Simulation summary

galena (PbS) by BEEF-vdW → mean atomic volume 27.8 Å³/atom; vs expt.: volume 26.06 Å³/atom (250 K, diffraction)
Pb<sub>4</sub>V<sub>2</sub>O<sub>21</sub>Se<sub>6</sub> (#43) by r²SCAN0 → mean atomic volume 15.2 Å³/atom; vs expt.: volume 15.07 Å³/atom (296 K, diffraction)
Pt<sub>2</sub>Tm (#227) by rev-vdW-DF2 → mean atomic volume 18.3 Å³/atom; vs expt.: volume 17.97 Å³/atom (diffraction)
CrSc<sub>3</sub>O<sub>6</sub> (#148) by r²SCAN+D3 → mean atomic volume 11.2 Å³/atom
L10 HgPt by optB86b-vdW → mean atomic volume 17.6 Å³/atom; vs expt.: volume 16.88 Å³/atom (diffraction)
CoB (#62) by DFT-r2SCAN → mean atomic volume 7.6 Å³/atom; vs expt.: volume 7.86 Å³/atom (diffraction)
tetragonal WSrO<sub>4</sub> by DFT-HSE06 → mean atomic volume 14.8 Å³/atom
PbTl<sub>4</sub>Te<sub>3</sub> (#140) by LAK → mean atomic volume 37.4 Å³/atom; vs expt.: volume 31.96 Å³/atom (diffraction)
FeSi-type OsSi (P213) by DFT-HSE06 → mean atomic volume 13.3 Å³/atom; vs expt.: volume 13.22 Å³/atom (diffraction)
α-Sn (Fd-3m) by vdW-DF2 → mean atomic volume 40.6 Å³/atom; vs expt.: volume 34.19 Å³/atom (diffraction)
Hg<sub>3</sub>Se<sub>2</sub>Br<sub>2</sub> (#12) by revPBE+D3 → mean atomic volume 28.4 Å³/atom; vs expt.: volume 28.79 Å³/atom (diffraction)
rock-salt ZrC (Fm-3m) by PET-OMATPES (a learned potential that was trained on r²SCAN), at its own relaxed structure and not DFT's → mean atomic volume 13.1 Å³/atom; vs expt.: volume 12.98 Å³/atom (298 K, diffraction)
SnCd<sub>2</sub>O<sub>4</sub> (#55) by revPBE+D3 → mean atomic volume 12.9 Å³/atom; vs expt.: volume 12.51 Å³/atom (diffraction)
spinel Ti<sub>2</sub>LiO<sub>4</sub> by MS2 → mean atomic volume 10.5 Å³/atom; vs expt.: volume 10.55 Å³/atom (diffraction)
Fe<sub>2</sub>Se<sub>3</sub>O<sub>9</sub> (#176) by revPBE+D3 (remark: D3 may have made this false) → mean atomic volume 14.2 Å³/atom; vs expt.: volume 14.04 Å³/atom (293 K, diffraction)
Fe<sub>2</sub>B<sub>2</sub>O<sub>5</sub> (#2) by r²SCAN+D3 (remark: D3 may have made this false) → mean atomic volume 9.9 Å³/atom
chalcopyrite ZnGeP<sub>2</sub> by r²SCANh → mean atomic volume 19.8 Å³/atom; vs expt.: volume 20.05 Å³/atom (diffraction)
rock-salt SrO (Fm-3m) by optB88-vdW → mean atomic volume 17.2 Å³/atom; vs expt.: volume 17.18 Å³/atom (diffraction)
TiOCl (Pmmn) by optB88-vdW → mean atomic volume 16.3 Å³/atom; vs expt.: volume 17.06 Å³/atom (diffraction)
CoZr<sub>2</sub> (#140) by PET-OMat (a learned potential that was trained on PBE), at its own relaxed structure and not DFT's → mean atomic volume 18.5 Å³/atom; vs expt.: volume 18.62 Å³/atom (diffraction)
vysotskite (PdS) (P42/m) by DFT-PBE → mean atomic volume 17.7 Å³/atom; vs expt.: volume 17.07 Å³/atom (diffraction)
lawrencite (FeCl<sub>2</sub>) (#166) by r²SCAN0 → mean atomic volume 22.8 Å³/atom; vs expt.: volume 21.91 Å³/atom (diffraction)
In<sub>2</sub>BP<sub>3</sub>O<sub>12</sub> (#176) by rev-vdW-DF2 → mean atomic volume 12.7 Å³/atom; vs expt.: volume 12.42 Å³/atom (293 K, diffraction)
PdH (Fm-3m) by DFT-PBE → mean atomic volume 8.8 Å³/atom; vs expt.: volume 8.12 Å³/atom (diffraction)
In<sub>2</sub>Te<sub>3</sub> (#44) by r²SCANh → mean atomic volume 37.1 Å³/atom; vs expt.: In2Te3 (F-43m): volume 35.18 Å³/atom (diffraction)
cubic RuSe<sub>2</sub> by DFT-HSE06 → mean atomic volume 17.4 Å³/atom; vs expt.: volume 17.41 Å³/atom (diffraction)
PbFeO<sub>4</sub>B (#62) by HSE06+D3 → mean atomic volume 12.3 Å³/atom; vs expt.: volume 12.39 Å³/atom (293 K, diffraction)
CdP<sub>4</sub> (#14) by r²SCANh → mean atomic volume 20.6 Å³/atom; vs expt.: volume 20.67 Å³/atom (diffraction)
In<sub>2</sub>Eu<sub>3</sub>P<sub>4</sub> (#58) by r²SCAN+D3 → mean atomic volume 24.7 Å³/atom; vs expt.: volume 25.59 Å³/atom (90 K, diffraction)
Tm<sub>2</sub>S<sub>3</sub> (#206) by BEEF-vdW → mean atomic volume 24.9 Å³/atom; vs expt.: volume 24.35 Å³/atom (diffraction)
Cu<sub>2</sub>Y (#74) by revTPSS → mean atomic volume 17.2 Å³/atom; vs expt.: volume 18.07 Å³/atom (diffraction)
ThOS (#129) by PBE0 → mean atomic volume 17.6 Å³/atom; vs expt.: volume 17.66 Å³/atom (diffraction)